Simulation summary

LDA run on rhombohedral Nb3ReS8 (R3m, #160) finished: volume per atom = 17.6 Å^3/atom
PBEsol run on orthorhombic ScCoFeGe2 (F222, #22) finished: volume per atom = 14.5 Å^3/atom
PBEsol run on rhombohedral GeIrF6 (R-3, #148) (remark: doubtful) finished: volume per atom = 13.7 Å^3/atom
LDA run on fluorite CdF2 finished: volume per atom = 12.7 Å^3/atom; vs observed: volume 13.03 Å³/atom (diffraction)
HSE12s run on tetragonal ScZrRuPt (I-4m2, #119) finished: volume per atom = 17.3 Å^3/atom
PET-OMat-S (machine-learned potential) run on monoclinic BaSrLa2Zn4Si4 (C2/m, #12) finished: volume per atom = 24.2 Å^3/atom
SevenNet-l3i5 (machine-learned potential) run on KNbO3 (P4mm), -1% uniaxial strain along [001] finished: volume per atom = 13.6 Å^3/atom; vs observed: unstrained KNbO3 (P4mm): volume 12.98 Å³/atom (diffraction)
SevenNet-0 (machine-learned potential) run on InAl2P3 (Imm2), +2.4% biaxial strain in the (001) plane finished: volume per atom = 22.9 Å^3/atom
HSE06 run on Au2GeTe3 (Imm2) finished: volume per atom = 30.5 Å^3/atom
r2SCAN-L run on trigonal Hf2MoSiC4 (P3m1, #156), under uniaxial strain of +1.5% in the [1-100] direction finished: volume per atom = 13.8 Å^3/atom
PBEsol run on monoclinic Ba2H2BrCl3 (Pm, #6) finished: volume per atom = 24.9 Å^3/atom
LDA run on monoclinic Sn4Se3S3 (P2/m, #10) finished: volume per atom = 23.2 Å^3/atom
r²SCAN run on orthorhombic SrCaMgPAs (Cmc21, #36), at p = 1.5 GPa finished: volume per atom = 25.2 Å^3/atom
r2SCAN+D4 run on tetragonal Mg2KInS4 (I-42m, #121) finished: volume per atom = 24.7 Å^3/atom
HSEsol+SOC run on orthorhombic Ta3Ru (Immm, #71) finished: volume per atom = 16.4 Å^3/atom
r²SCAN run on orthorhombic Ga2Se3 (Pbcn, #60) finished: volume per atom = 21.0 Å^3/atom; vs observed: Ga2Se3 (Cc): volume 24.56 Å³/atom (diffraction)
PET-MAD-S 1.6 (machine-learned potential) run on K2CuBi (Cmcm) finished: volume per atom = 34.3 Å^3/atom
r2SCAN+D3(BJ) run on thortveitite-type In2Si2O7 finished: volume per atom = 11.9 Å^3/atom; vs observed: volume 11.89 Å³/atom (300 K, diffraction)
r2SCAN+rVV10 run on B2 PdIn, (111) biaxial strain, ε = +2% finished: volume per atom = 17.7 Å^3/atom
r2SCAN+rVV10 run on hexagonal Si3C (P63mc, #186) finished: volume per atom = 14.7 Å^3/atom
r²SCAN run on MgCdZn2Te4 (P3m1) finished: volume per atom = 31.5 Å^3/atom
r²SCAN run on Ti4NiPd (P4/mmm) finished: volume per atom = 15.2 Å^3/atom
PBEsol run on orthorhombic V5Pt (Cmmm, #65) finished: volume per atom = 13.1 Å^3/atom
PET-OMAD-S (machine-learned potential) run on orthorhombic GaAl3AsSb3 (Amm2, #38), at p = 4 GPa finished: volume per atom = 25.7 Å^3/atom
PBEsol run on trigonal TaWMo4 (P-3m1, #164) finished: volume per atom = 15.7 Å^3/atom
HSE06 run on tetragonal Mo4ZrN4 (I4/m, #87) finished: volume per atom = 10.9 Å^3/atom
LDA run on tetragonal Mn3SnAs (P-4m2, #115) finished: volume per atom = 17.0 Å^3/atom
PBEsol run on trigonal Cu3Ir4Ge2 (P-3m1, #164) finished: volume per atom = 13.1 Å^3/atom
PBEsol run on tetragonal Y2ZrP3 (I4/mmm, #139) finished: volume per atom = 20.4 Å^3/atom
PET-OMat-S (machine-learned potential) run on SrGa2S4 (I422) finished: volume per atom = 24.3 Å^3/atom
GFN1-xTB (tight binding) run on SnSi3 (Imm2), +0.8% uniaxial strain along [001] finished: volume per atom = 24.2 Å^3/atom
PET-MAD-S 1.6 (machine-learned potential) run on trigonal V2CN (P3m1, #156) finished: volume per atom = 8.8 Å^3/atom